First-principles data

CuAlSi2As4 (space group I-4) / r2SCAN / me* 0.37 m₀
CsAuO2 (space group Cmcm) / HSE06 / volume 24.9 Å3/atom
clinopyroxene CaZnGe2O6 / DD-r2SCANH with spin-orbit coupling / calculated band gap 6.01 eV
CsErZnTe3 (space group Cmcm) / r2SCAN (remark: 4f moments left out) / magnetization M 0.00 μ_B/atom
NaSnP (space group P3m1) / r2SCAN+rVV10 / magnetization M 0.00 μ_B/atom
LaAg(IO3)4 (space group Cc) / r2SCAN+rVV10 / D_calc 5.50 g/cm^3 / decomposition energy (negative if stable) 7 meV per atom / cohesive energy per atom 3.55 eV atom⁻¹
Na2PdPtH6 (space group Fm-3m) / r2SCAN / formation energy per atom -0.36 eV atom⁻¹
HfTi2S6 (space group C2/m) / r2SCAN+D4 / D_calc 4.18 g/cm^3 / decomposition energy (negative if stable) 14 meV per atom
LiYZnN2 (space group P3m1) / DD-r2SCANH with spin-orbit coupling / difference between the lowest direct and fundamental band gaps (E_dir − Eg) in DD-r2SCANH 0.00 eV
Zr3N2 (space group Fddd) / PBEsol, Reuss's bound at 300 K / Reuss-averaged bulk modulus at 300 K (PBEsol) 187.8 GPa
eta-Ti3N2 / r2SCAN / magnetization M 0.00 μ_B/atom
K2TlCl3 (space group Cmmm) / r2SCAN / D_calc 3.55 g/cm^3 / decomposition energy (negative if stable) 37 meV per atom / cohesive energy per atom 3.11 eV atom⁻¹
ThCO4 (space group I41/amd) / r2SCAN / average sound velocity vm 2.77 km/s / highest acoustic velocity v_max over all propagation directions 8.00 km/s / minimum sound velocity over all directions 0.90 km/s / acoustic impedance Z (polycrystal) 42.0 MRayl / minimum lattice thermal conductivity at 300 K (Cahill model) 1.03 W m⁻¹ K⁻¹
ThCr2Si2-type KNi2Se2 (space group I4/mmm) / r2SCAN / volume 20.2 Å3/atom [observed: volume = 20.49 Å³/atom (300 K, diffraction)]
LiZrOsSn (space group F-43m) / r2SCAN / formation energy per atom -0.42 eV atom⁻¹
Cs2AgRhF6 (space group Fm-3m), element: Rh / PBEsol+U+V / mean linear-response U 6.31 eV / average metal–ligand intersite Hubbard V from linear response 1.85 eV / d-orbital contribution to the valence band maximum from PBEsol+U+V 79 %
CaSnF6 (space group R-3) / r2SCAN+rVV10 / volume 14.9 Å3/atom
PdCu4Al2 (space group C2/m) / r2SCAN / formation energy per atom -0.34 eV atom⁻¹
CaIrSi3 (space group I4mm) / r2SCAN / ħω_p (r²SCAN) 4.46 eV / line resistivity at 8 nm linewidth and 300 K (square cross-section, r2SCAN) 41.8 micro-ohm cm / ρph(77 K) from Ziman's resistivity formula 4.27 micro-ohm cm / r2SCAN relative temperature coefficient of the electron-phonon resistivity, d(ln ρ)/dT, at 300 K 0.38 % per K / r2SCAN Drude scattering time τ at 300 K 7.4 fs / r2SCAN electrical resistivity anisotropy ratio (max/min) 1.3
Bi2SnTe2 (space group P-3m1) / r2SCAN+rVV10 / photon-energy span of the hyperbolic band 0.00 eV / CIELAB chroma C*ab 3 / CIE 1976 lightness (L*) 87 / a* (CIE 1976 L*a*b*) 2 / b* (yellowness/blueness) -2 / total solar absorptance of a smooth, flat surface 32 %
TiOF2 (space group P-6m2) / r2SCAN, of the electrons alone, at long wavelengths / refractive index (RI) 1.733 / birefringence magnitude 0.201
CsNbB2O6 (space group Pmn21) / r2SCAN / hole effective mass in the heaviest direction 3.10 m₀ / energy separation to the next band at the valence band maximum 0.05 eV / minimum energy separation to the next conduction band for states near the CBM 0.22 eV / closest approach in energy of the top valence band to the next lower band around the VBM 0.00 eV / energy separation between the CBM and the opposite-spin conduction band edge 0.00 eV / magnitude of the exchange splitting of the valence band edge 0.00 eV
NaMgAl(CN2)F4 (space group Pnma), gap: HSE06, wavelength: 546, thickness: 500 / r2SCAN with independent particles and HSE06's gap, at 546 nm / index of refraction at λ = 546 nm (if hν is below the direct bandgap) 1.58 / birefringence at 546 nm (if below the direct band gap) 0.370
NaCdSb (space group F-43m) / r2SCAN / volume 26.9 Å3/atom
Rb2RhInH6 (space group Fm-3m) / HSE06 / calculated band gap 1.65 eV
Ba2Mg2WSb2O12 (space group P312) / r2SCAN / D_calc 5.39 g/cm^3 / decomposition energy (negative if stable) 78 meV per atom / cohesive energy per atom 5.32 eV atom⁻¹
Li2CoCrO4 (space group P2/m) / a learned potential, at 300 K with vibrations, on a structure that the potential relaxed and DFT didn't / volume at 300 K from a machine-learned potential including vibrational effects 8.39 Å3/atom
Cs3HgH4Cl (space group I4/mcm) / r2SCAN+rVV10 / magnetization M 0.00 μ_B/atom
Th5Sb4 (space group P6_3/mcm) / PBEsol, quasi-harmonic to first order / mean linear thermal expansivity at 300 K calculated with the PBEsol functional 9.4 ppm/K / linear thermal expansivity α averaged from 300 K to 1000 K using the PBEsol functional 9.8 ppm/K / thermodynamic Gruneisen parameter γth from PBEsol at T = 300 K 1.72 / PBEsol temperature derivative of pressure at constant volume at 300 K 2.52 MPa/K
MoMnP (space group Pnma) / r2SCAN / volume 12.7 Å3/atom
RhCuH2 (space group P-4m2) / r2SCAN / D_calc 8.51 g/cm^3 / decomposition energy (negative if stable) 33 meV per atom / cohesive energy per atom 3.49 eV atom⁻¹ / D(EF) 0.18 per eV per atom
Ca3NiPt2Cd3 (space group P-62m) / r2SCAN / formation energy per atom -0.60 eV atom⁻¹